First-principles data

compound, symmetry, system, experiment, functional, remark, result
Ag6GaBi, "Pmm2, No. 25", "-2.25% biaxial strain in the (001) plane, other dimensions held", -, PBE, -, density of states within about 0.2 eV of the Fermi energy 0.297 states/eV per atom; mean biaxial stress (tension positive) -3.963 GPa
TiSi3C4, P3m1, -4.5% uniaxial strain along [11-20], -, LDA, -, atomic volume 10.5 Å³/atom
spinel FeCr2S4, "Fd-3m, No. 227", at 2.5 GPa, -, PBEsol, "doubtful: the average over energy may be far from the value at the Fermi level itself, and can even change the other way", density of states within about 0.4 eV of the Fermi energy 0.506 states/eV per atom; spin polarization near the Fermi level 83.11 %
α-NaFeO2-type NaInO2, -, on the lattice of CuInO2, -, PBE, -, mean nearest-neighbour distance 2.007 Å; mean distance between the sodium site and the 2 closest atoms 1.954 Å
W2Se3Te, -, "2D form, -3% uniaxial strain in its plane, at right angles to a shortest lattice vector", -, PET-OMat-S (machine-learned potential), -, "E(ε) − E(0) 9.459 meV/atom; in-plane uniaxial stress (+ tensile, − compressive) -3.088 N/m"
InGa3N4, Amm2, -, "In0.25Ga0.75N (alloy, wurtzite, P63mc): band gap = 2.71 eV (film, spectroscopic ellipsometry)", HSE06@PBE, -, computed Eg 1.73 eV
Ni3Fe, R-3m, at 9 GPa, Ni3Fe (Pm-3m) at ambient pressure: saturation moment per atom = 1.183 μB (magnetic induction), PBEsol, -, magnetic moment per atom 1.03 μB per atom
NaScBi2Sb2, "Amm2, No. 38", -, -, r2SCAN, -, atomic volume 28.1 Å³/atom
CdSnP2, "P3m1, No. 156", +1% uniaxial strain along [11-20], -, PBE, -, atomic volume 26.7 Å³/atom
Pt3IrSi4, "Cm, No. 8", -0.5% uniaxial strain along [001], -, r2SCAN, -, longest Pt bond length in the first coordination shell 2.950 Å; strain averaged over the two transverse directions 0.161 %
SiCO4, "P2, No. 3", -2.4% biaxial strain in the (010) plane, -, RPBE, -, computed minimum direct band gap 6.886 eV
ZnTe, F-43m, "+2.4% biaxial strain in the (001) plane, other dimensions held", unstrained ZnTe (F-43m): band gap = 2.26 eV (bulk), PBE0@PBE, -, computed minimum direct band gap 2.581 eV
MgZn3O4, R3m, -, -, PBEsol, -, unit-cell parameter a 3.229 Å; unit cell dimension c 31.49 Å; density 4.982 g/cm3; mean nearest-neighbour distance 1.971 Å; shortest Mg–neighbor distance in the first coordination shell 1.964 Å; longest Mg bond length in the first coordination shell 1.977 Å
Ba2ZnTeO6, "Fm-3m, No. 225", +1% biaxial strain in the (001) plane, -, PBEsol, -, E(ε) − E(0) 1.048 meV/atom; mean biaxial stress (tension positive) 1.338 GPa
SnGeSb4Te8, -, "2D form, +1% biaxial strain in its plane", -, MACE-MPA-0 (machine-learned potential), -, E(ε) − E(0) 1.192 meV/atom; average in-plane stress (tensile positive) 0.796 N/m
SnGe, P63/mmc, -, -, WC, -, density of states within about 0.2 eV of the Fermi energy 0.470 states/eV per atom; Fermi velocity averaged over the Fermi surface 10.36 10⁵ m/s; Hill-averaged shear modulus GH 15.18 GPa; polycrystalline Young's modulus (Hill) 41.78 GPa; total energy with respect to the P-3m1 structure 24.56 meV/atom; ν (Hill average) 0.376
ZrTi3Si4, "Pm, No. 6", -1.2% biaxial strain in the (100) plane, -, PBE, -, unit-cell parameter a 5.131 Å; b-axis lattice constant 3.643 Å; unit cell dimension c 6.594 Å; density 4.677 g/cm3; mean nearest-neighbour distance 2.501 Å; shortest Si–neighbor distance in the first coordination shell 2.401 Å
Ti2CN, "R-3m, No. 166", -, -, GFN1-xTB (tight binding), -, atomic volume 9.5 Å³/atom
IrCu3, "I4/mmm, No. 139", -, -, PBE, -, density of states within about 0.2 eV of the Fermi energy 0.834 states/eV per atom; Fermi velocity averaged over the Fermi surface 2.295 10⁵ m/s
Sc2TiSiO7, Cm, -, -, optB88-vdW, "doubtful: the k-points may have missed a band edge, or a crossing of bands", hole effective mass mh* harmonically averaged over directions 4.463 m_0
K3Cd2Cl7, I4/mmm, -2.25% biaxial strain in the (100) plane, -, PBE, -, atomic volume 29.3 Å³/atom
CoNiO2, "P2/m, No. 10", +2.4% biaxial strain in the (001) plane, -, r2SCAN, -, maximum site-projected spin moment 2.552 μ_B
double perovskite Ba2CoMoO6, -, at 5 GPa, "Ba2CoMoO6 (Fm-3m) at ambient pressure: ordered moment = 2 μB (for Co, 4 K, neutron diffraction)", HSE03, -, maximum site-projected spin moment 2.729 μ_B
GeInSbSe4, "I-4m2, No. 119", on the lattice of GeBiSbSe4, -, PBE, doubtful, density of states within about 0.2 eV of the Fermi energy 0.256 states/eV per atom
VCo2Pd, "R-3m, No. 166", -, -, PBE, -, unit-cell parameter a 5.227 Å; unit cell dimension c 18.74 Å
RhAl, "Pm-3m, No. 221", on the lattice of RhIn, -, vdW-DF-C09, doubtful, Fermi velocity averaged over the Fermi surface 3.760 10⁵ m/s
Mo, Im-3m, -, -, PBEsol, -, total DOS at the Fermi energy 0.607 states/eV per atom; Fermi velocity averaged over the Fermi surface 7.992 10⁵ m/s
GaBNAs, "P3m1, No. 156", -, -, PBE+D4, without LO-TO splitting, highest optical phonon frequency at Γ 870 cm-1
Ta3Nb2C5, "C2/m, No. 12", +2.4% biaxial strain in the (001) plane, -, SCAN, -, computed Eg 0.00 eV
rock-salt ScS, Fm-3m, +2% biaxial strain in the (001) plane, -, r2SCAN, without LO-TO splitting, highest optical phonon frequency at Γ 330 cm-1
InAs, -, +2% biaxial strain in the (001) plane, -, PBE, -, E(ε) − E(0) 4.337 meV/atom; mean biaxial stress (tension positive) 1.295 GPa
PbCdS2, "P3m1, No. 156", at 4.5 GPa, -, PBE, -, atomic volume 27.9 Å³/atom